First-principles data

Q: What does LDA give for stannite Cu2HgSiTe4 in I-42m?
A: The calculated gap between the highest occupied and lowest unoccupied levels is 0.087 eV.

Task: estimate the rSCAN result for a neutral Li interstitial in SbSI in Pnma (24-atom cell).
Answer: calculated largest spacing between adjacent energy levels near the Fermi level 1.792 eV and calculated gap between the highest occupied and lowest unoccupied levels 0.000 eV
Measurements on undoped SbSI (paraelectric orthorhombic Pnma) find a band gap of 1.89 eV (single crystal, 300 K, optical absorption spectroscopy).

Task: estimate the r2SCAN result for Ag3Pt intermetallic in Pm-3m (remark: doubtful: it includes the strain energy of another functional's geometry).
Answer: formation enthalpy -0.01 eV atom⁻¹

Task: estimate the PET-OMAD-S (machine-learned potential) result for Ga3Al2P5 in Cm.
Answer: cell volume per atom 20.3 A^3/atom

Task: estimate the HSE06 result for an isolated sheet of AlIn5Te3Se3 (remark: doubtful: it includes the strain energy of another functional's geometry).
Answer: mixing energy relative to isostructural In2TeSe and Al2TeSe sheets -3.473 meV/atom

Q: What does r2SCAN give for a neutral Si vacancy (site 5 of 10) in TiCoPd3Si10 in Cm (45-atom cell)?
A: The mean density of states in a window of roughly ±0.4 eV centred on EF is 0.388 states/eV per atom.

Task: estimate the PW91 result for L12 Ag3Au in Pm-3m.
Answer: formation enthalpy -0.05 eV atom⁻¹

Task: estimate the HSE06@PBE result for a sheet of 1T-SnSe2 in P-3m1 (3 layers).
Answer: ionization potential (IP) 6.34 eV

Task: estimate the PET-OMat-S (machine-learned potential) result for ZrMoTi6S16 in Immm.
Answer: maximum zone-centre vibrational frequency of the computational cell 393.4 1/cm and mixing enthalpy with respect to Cmmm ZrTi3S8 and Cmmm MoTi3S8 2.424 meV/atom

Task: estimate the PBE result for a neutral Al-on-Sc antisite in In2ScAlO4 in P-3m1 (32-atom cell, from the pure elements).
Answer: formation enthalpy 1.32 eV

Q: What does LDA give for a (010) slab of PtPdSe2S2 in P2_1/c (11.1 Å slab)?
A: The calculated band gap Eg is 0.00 eV.

Q: What does PBE give for S replacing N (next to 3 Al and 3 Sc) in scandium aluminum nitride ScAlN2 in C2/m (1/24 substitution) (remark: doubtful: it includes the strain energy of another functional's geometry)?
A: The substitution energy is 2.18 eV.

Task: estimate the LDA result for MnP-type nickel monosilicide in Pnma.
Answer: mean density of states in a window of roughly ±0.2 eV centred on EF 0.285 states/eV per atom

Task: estimate the PET-MAD-S 1.6 (machine-learned potential) result for a neutral Cu vacancy (3-fold site) in Cu4SnP10 in R3m (30-atom cell, from the pure elements).
Answer: formation enthalpy 1.10 eV

Q: What does LDA give for the aluminum gallium antimonide AlGaSb2 in P-4m2?
A: The cell volume per atom is 28.5 A^3/atom.

Q: What does r2SCAN+rVV10 give for the (11-20) surface of Zn2AsBr in R3m (10.1 Å film)?
A: The ionization potential (IP) is 5.21 eV.